Computed values

| crystal | space group | system | theory | remark | result | experimental value |
|---|---|---|---|---|---|---|
| Ti3HfC3Si | R3m | uniaxially strained by +1% along [0001] | r2SCAN | - | density of states within about 0.2 eV of the Fermi level 0.287 states/eV per atom; energy relative to the unstrained cell 1.242 meV/atom; uniaxial stress, positive in tension 3.143 GPa | - |
| rhombohedral GaLaO3 | R-3c | shear strain of +1.8% between the [0001] and [1-100] directions | r2SCAN | doubtful | hole mass (harmonic mean over directions) 1.418 m_e | - |
| Pt4Pd4Mg | I4/mmm | - | r2SCAN | - | computed band gap 0.00 eV | - |
| Al3Pt3NbTi | Pmm2 | - | vdW-DF3-opt2 | - | density of states within about 0.2 eV of the Fermi level 0.645 states/eV per atom | - |
| Al3InP2As2 | R3m | - | MACE-MPA-0 (machine-learned potential) | - | formation energy -0.45 eV per atom | - |
| SnNi3S4 | P-43m | - | r2SCAN | - | volume 17.3 Å³ per atom | - |
| V4Mn | R-3m | - | LDA | - | density of states within about 0.2 eV of the Fermi level 1.038 states/eV per atom | - |
| Ba3Sc4O9 | R-3 | -2% biaxial strain in the (0001) plane | PBEsol | doubtful: the cell's symmetry or starting geometry may have kept it from a lower structure | energy relative to the unstrained cell 11.29 meV/atom | - |
| chalcopyrite GaAgTe2 | - | (001) plane strained biaxially by +1.5% | HSE06 | - | computed smallest direct gap 1.152 eV; hole mass (harmonic mean over directions) 0.211 m_e; energy relative to the unstrained cell 2.021 meV/atom; mean in-plane stress, positive in tension 0.708 GPa | unstrained GaAgTe2 (chalcopyrite, I-42d): band gap = 1.32 eV (direct) |
| B5AlN4P2 | R3 | - | HSE06 | - | volume 8.8 Å³ per atom | - |
| pyrochlore Zr2La2O7 | - | (001) plane strained biaxially by +2% | HLE16 | doubtful | computed smallest direct gap 1.862 eV | - |
| AlZr4SiC2 | P-6m2 | - | SevenNet-l3i5 (machine-learned potential) | - | elastic constant C44 81.70 GPa; Poisson's ratio (Hill average) 0.274; longitudinal speed of sound in a polycrystal 6.472 km/s; transverse speed of sound in a polycrystal 3.610 km/s; elastic Debye temperature 465.4 K | - |
| AlInMgTe4 | I-4 | - | PBEsol | - | formation energy -0.48 eV per atom | - |
| HgF | I4/mmm | P = 1.5 GPa | HSE06+D3 | doubtful: two programs disagree under rev-vdW-DF2 | lattice constant c 10.98 Å; mean distance to the nearest neighbour 2.156 Å; shortest distance from F to its first shell of neighbours 2.156 Å; longest distance from F to its first shell of neighbours 2.156 Å | HgF (calomel type (D3_1), I4/mmm) at ambient pressure: a = 3.66, c = 10.9 Å |
| Mn2Sr2OSe2F2 | I4/mmm | ferromagnetically ordered | HSE06 | - | largest spin moment on one atom 4.470 μB | - |
| Al4SiC4 | P63mc | - | PBEsol | - | mean electron effective mass 0.32 electron masses | - |
| ZnLaGe | P63/mmc | - | PBEsol | without LO-TO splitting | highest zone-center phonon frequency 247 cm⁻¹ | - |
| Xe | P63/mmc | - | rVV10 | - | volume 54.4 Å³ per atom | - |
| η-AuSn4 | Ccce | +4.5% shear strain between [010] and [001] | MACE-MPA-0 (machine-learned potential) | - | energy relative to the unstrained cell -0.419 meV/atom; shear stress -0.038 GPa | - |
| Ni6TiGe6 | P6/mmm | - | r2SCAN+rVV10 | - | net magnetic moment 0.10 μB per atom | - |
| hcp Ru | P63/mmc | -0.8% biaxial strain in the (0001) plane | GFN1-xTB (tight binding) | - | volume 13.9 Å³ per atom | unstrained Ru (P63/mmc): volume = 13.57 Å³/atom (diffraction) |
| Cd2SnO4 | Fddd | - | SG4 | without LO-TO splitting | highest zone-center phonon frequency 656 cm⁻¹ | - |
| GaCdAgTe3 | Cm | Cm-type order, 57% pairs of dissimilar atoms | HSE06 | - | density 5.746 g/cm³; mean distance to the nearest neighbour 2.679 Å; lattice constant a 7.859 Å; lattice constant b 13.48 Å; lattice constant c 7.860 Å; β of the conventional cell 110.9 ° | - |
| UIrGa5 | P4/mmm | +1.5% uniaxial strain along [100] | HSE12+SOC | - | density of states within about 0.2 eV of the Fermi level 0.348 states/eV per atom | - |